Within DFT-HSE06, CsI [Fm-3m, #225] is found to have a calculated lowest direct bandgap of 4.99 eV. When CsI (Pm-3m) is measured, the band gap is 6.2 eV.
Within HSEsol, Br6CuInRb2 [Fm-3m, #225] is found to have a calculated lowest direct bandgap of 0.56 eV, a mass density of 4.62 g/cm³ and an E_compound − E_competing phases of 45 meV per atom.
Within DFT-PBE, CsKNaSb [P-6m2, #187] is found to have a calculated lowest direct bandgap of 0.33 eV.
LiO2Tb [Pnma, #62] was studied in DFT-HSE06 (remark: 4f levels left out), where its calculated lowest direct bandgap equals 6.25 eV.